Calculated properties

* AsOYZn(11-20) (R-3m, No. 166), slab thickness = 3.9 Å: LDA electron affinity 3.36 eV
* Be2Ge2P3Sb (C2): HSE06 volume 19.1 Å³/atom
* MoPd4W (P4/mmm, No. 123): EAM (force field) (remark: without LO-TO splitting) top optical phonon 198 cm-1
* InAl3BAs5 (R3m), (11-20) surface, 3.9 Å film: TASK electron affinity 3.17 eV
* Ag4O4STe (P2_13, No. 198): SevenNet-l3i5+D3(BJ) (machine-learned potential) energy of formation -0.68 eV/atom
* Ag8In(100) (I4/mmm, No. 139), slab thickness = 4.3 Å: vdW-DF2 (remark: doubtful) density of states within about 0.2 eV of the Fermi level 0.244 states/eV per atom
* RhRuTiZn, (110) film, ~9 Å thick: optPBE-vdW density of states within about 0.2 eV of the Fermi level 0.644 states/eV per atom
* La2MgN2(110) (I4/mmm, No. 139), slab thickness = 10.6 Å: r2SCAN mean distance to the nearest neighbour 2.309 Å, distance between the film's outermost nuclei 7.817 Å, shortest distance between two atoms 2.211 Å
* CdHgSe6Te4Zn8 (C2, No. 5): Stillinger-Weber (force field) bulk modulus 66 GPa
* F7SrTa(010) (P2_1/m, No. 11), slab thickness = 7.2 Å: HSE06 electron affinity 2.92 eV
* NiWO4 (P2/c), Pt substituting for Ni, 1 in 4: PBEsol (remark: doubtful: the moment doesn't fit the electron count, so bands are partly filled on this k-mesh) net spin moment of the cell 4.32 μB, largest spin moment on one atom 1.367 μB
* ZnNbF6 (P312), neutral H interstitial, 24-atom cell, from the pure elements: r2SCAN+D3(BJ) defect formation energy 0.33 eV
* AsHfP (P4/nmm, No. 129), point defect Sc(Hf), on 1 of 8 sublattice sites: SCAN+rVV10 density of states within about 0.4 eV of the Fermi level 0.313 states/eV per atom
* TiN3Cl3 (P-1), neutral Ti vacancy, 28-atom cell, from the pure elements: rVV10 defect formation energy 9.67 eV
* C14 Co2Nb, point defect Fe(Co) (site 1 of 2), on 1 of 24 sublattice sites: PBEsol substitution energy -0.09 eV
* Rh5SiZn4(101) (P4/mmm, No. 123), slab thickness = 8.7 Å: HSE06 density of states within about 0.2 eV of the Fermi level 0.337 states/eV per atom
* H6Na2O6Pt (P-3, No. 147): rVV10 volume 9.0 Å³/atom; vs measured: volume = 9.33 Å³/atom (diffraction)
* beta-Ag2CdI4 (I-42m, No. 121): HLE16 hole mass (harmonic mean over directions) 1.349 m_e
* AlO4W (C2/m, No. 12), point defect Co(Al), dopant: Co, 12.5%: HSE06 (remark: doubtful: the cells may differ in a second way, such as a distortion that only some of them made, so their differences needn't come from the stated change) calculated widest gap near the Fermi level 2.026 eV, calculated gap between filled and empty levels 2.026 eV
* C2HfSi(010) (Pmc2_1, No. 26), slab thickness = 12.4 Å: HSE06 mean distance to the nearest neighbour 1.942 Å, distance between the film's outermost nuclei 10.13 Å, shortest distance between two atoms 1.859 Å
* CCsF3O (P2_1/c, No. 14), point defect Al(C), dopant: Al, 12.5%: HSE12 (remark: doubtful) calculated widest gap near the Fermi level 4.075 eV
* Ag2InMg2(100) (P4/mbm, No. 127), slab thickness = 11.3 Å: HISS (remark: doubtful: it includes the strain energy of another functional's geometry) surface energy 0.85 J/m2
* Te4V (P4/nbm, No. 125), sheet, 1-layer slab: rVV10 cleavage energy 0.39 J/m2
* Au2MgSn (Fm-3m, No. 225): MACE-MPA-0 (machine-learned potential) elastic constant C11 69.31 GPa, elastic constant C12 72.15 GPa, elastic constant C44 8.22 GPa
* CoPdNi2 (P4/mmm), (110) surface, 7.3 Å film: PBEsol work function 4.99 eV
* CdMgS3Zn(10-10) (P6_3mc, No. 186), slab thickness = 6.9 Å: HSE06 electron affinity 3.78 eV
* Se3TaTl(001) (Pnma, No. 62), slab thickness = 7.4 Å: r2SCAN electron affinity 4.68 eV
* Au4CsRb3(11-20) (R-3m, No. 166), slab thickness = 11.5 Å: r2SCAN surface energy 0.20 J/m2
* BaCu2Rh (R3m, No. 160), point defect Sr(Ba), on 1 of 8 sublattice sites: PBEsol density of states within about 0.4 eV of the Fermi level 0.575 states/eV per atom
* Fe5MnNi3Pd (P4mm, No. 99), point defect Al(Ni) (site 2 of 3), dopant: Al, 16.7%: PBEsol+DMFT largest lasting moment of a d shell in the paramagnet 3.189 μB, largest instantaneous moment of a d shell 3.463 μB
* LaYNi4Ga2 (P-6m2), neutral Ga interstitial, 32-atom cell, from the pure elements: SevenNet-l3i5 (machine-learned potential) defect formation energy -0.09 eV
* CsFe2S3 (C2/m, No. 12), neutral point defect V(S) (6-fold site), calculated in a cell of 24 atoms: HSE06 calculated widest gap near the Fermi level 2.324 eV, calculated gap between filled and empty levels 2.324 eV, net spin moment of the cell 0.000 μB, largest spin moment on one atom 3.242 μB